crystal & space group & case & theory & remark & result & observed \\
\hline
Ta2ScK3O9 & P-3m1 & - & hybrid DFT (HSE06) & - & incompressibility 150 GPa & - \\
Cu3Ni3Co & R3m & - & SevenNet-0 (machine-learned potential) & - & average volume per atom 11.2 Å3/atom & - \\
MoTa2Si2C5 & P3m1 & neutral Si vacancy defect (VSi) (site 2 of 2), 40-atom supercell & hybrid DFT (HSE06) & - & electronic DOS in a window of about ±0.4 eV centered on the Fermi energy 0.340 states/eV per atom & - \\
(010) PdNaKS2 surface & Cmc2_1 & 22.0 Å thick film & DFT-LDA & - & electron affinity χ 3.64 eV & - \\
Ge2Si5C & I-4 & - & hybrid DFT (HSE06) & - & average volume per atom 17.5 Å3/atom & - \\
FrKCl2 & R-3m & - & PBEsol+SOC & - & average volume per atom 36.5 Å3/atom & - \\
In2YRbI6 & R3 & neutral In vacancy defect (VIn) (site 2 of 2), 30-atom supercell & r2SCANh & - & calculated maximum gap around the Fermi energy 2.186 eV; calculated highest occupied to lowest unoccupied eigenvalue gap 0.785 eV; M_tot per cell 1 μ_B; maximum local spin moment 0.333 μ_B & - \\
A15 triniobium aluminide & Pm-3n & - & DFT-LDA & - & electronic DOS in a window of about ±0.4 eV centered on the Fermi energy 1.287 states/eV per atom & - \\
cinnabar mercuric telluride & - & substitutional Pt on the Hg site (PtHg), 1 in every 12 substituted & DFT (r2SCAN) & - & substitutional energy 0.56 eV & - \\
RuCrNbTa & - & (110)-cut slab, ~11 Å thick, outermost Cr replaced by Mn & DFT (PBEsol) & doubtful & electronic DOS in a window of about ±0.2 eV centered on the Fermi energy 0.812 states/eV per atom & - \\
(001) CoZrGe surface & Pnma & 3.6 Å thick film & DFT (r2SCAN) & - & ⟨dNN⟩ 2.435 Å; z_max − z_min of the slab's atomic positions 2.243 Å; smallest interatomic separation 2.306 Å & - \\
(100) Pb4MgS4Se surface & Imm2 & 6.1 Å thick film & mBEEF & doubtful: it includes the strain energy of another functional's geometry & specific surface energy 0.67 J m-2 & - \\
rhombohedral elemental bismuth & R-3m & - & DFT (PBEsol) & - & average volume per atom 34.6 Å3/atom & volume = 34.99 Å³/atom (4 K, diffraction) \\
(010) P4N6O surface & Pnnm & 3.4 Å thick film & TASK & - & calculated lowest direct bandgap 1.754 eV & - \\
Sc3CoAg2 & Cmmm & - & DFT-LDA & - & electronic DOS in a window of about ±0.4 eV centered on the Fermi energy 0.813 states/eV per atom & - \\
V2ZrN & P4/nmm & - & DFT (PBEsol) & - & average volume per atom 12.8 Å3/atom & - \\
GaNiO3 & R-3 & - & PET-OMat-S (machine-learned potential) & without LO-TO splitting & highest-frequency Γ mode without LO–TO splitting 634 1/cm & - \\
Pt2Al & Fm-3m & - & SCAN+rVV10 & - & electronic DOS in a window of about ±0.4 eV centered on the Fermi energy 0.294 states/eV per atom & - \\
PbCd5S2Se4 & Cm & neutral Se vacancy (site 2 of 4), 36-atom cell & hybrid DFT (HSE06) & - & mean radial displacement of the defect's first coordination shell (positive outward) -0.210 Å; largest displacement of a host atom 0.728 Å & - \\
Li2PbO3 (lithium metaplumbate) & C2/c & - & MACE-MPA-0 (machine-learned potential) & - & formation enthalpy -1.58 eV atom⁻¹ & - \\
VTi2Si6 & C222 & neutral vanadium on the Si site (next to 5 Si, 2 Ti and 3 V), 36-atom supercell & BEEF-vdW & - & electronic DOS in a window of about ±0.4 eV centered on the Fermi energy 0.444 states/eV per atom & - \\
Ga5CoSr & P4/mmm & - & hybrid DFT (HSE06) & - & electronic DOS in a window of about ±0.4 eV centered on the Fermi energy 0.316 states/eV per atom & - \\
BaCaAg2As2 & P-3m1 & - & r2SCANh & - & calculated maximum gap around the Fermi energy 0.724 eV; calculated highest occupied to lowest unoccupied eigenvalue gap 0.724 eV & - \\
Sc4Rh2PtGa & R-3m & neutral Sc vacancy (14-fold site), 32-atom cell, from the pure elements & hybrid DFT (HSE06) & doubtful: it includes the strain energy of another functional's geometry & ΔEf 1.73 eV & - \\
(10-10) Ga3ZnCo4 surface & R-3m & 4.6 Å thick film & DFT (PBEsol) & - & workfunction 4.25 eV & - \\
CrCuBaTeS2 & P2_1/m & - & DFT (r2SCAN) & - & average volume per atom 23.6 Å3/atom & - \\
D019 GaFe3 & - & substitutional Au on the Ga site (AuGa), 1 in every 6 substituted & PBEsol+DMFT & - & largest local d moment surviving at long times in the paramagnet 1.798 μ_B; highest instantaneous on-site magnetic moment of the d electrons 2.362 μ_B & - \\
Au2InAl3 & P-4m2 & neutral Au interstitial, 24-atom cell, from the pure elements & SCAN+rVV10 & doubtful: it includes the strain energy of another functional's geometry & ΔEf 0.66 eV & - \\
SrBi2S4 & Cmcm & - & GW (G₀W₀@r2SCAN) & - & calculated maximum gap around the Fermi energy 1.557 eV; calculated highest occupied to lowest unoccupied eigenvalue gap 1.557 eV & - \\
(110) Al4Ni5Sc surface & P4/mmm & 8.2 Å thick film & DFT-LDA & - & electronic DOS in a window of about ±0.2 eV centered on the Fermi energy 0.565 states/eV per atom & - \\
Sn5Ag & Fmmm & neutral Sn on the Ag site (SnAg), Sn-rich case, periodic cell with 24 atoms & PET-OMAD-S (machine-learned potential) & doubtful: it relaxed to a cell whose proportions differ from the given one's by over 8% & ΔEf 0.55 eV & - \\
Sr3MnN3 & P63/m & - & DFT (PBEsol) & - & net magnetic moment μ 0.16 Bohr magnetons per atom & - \\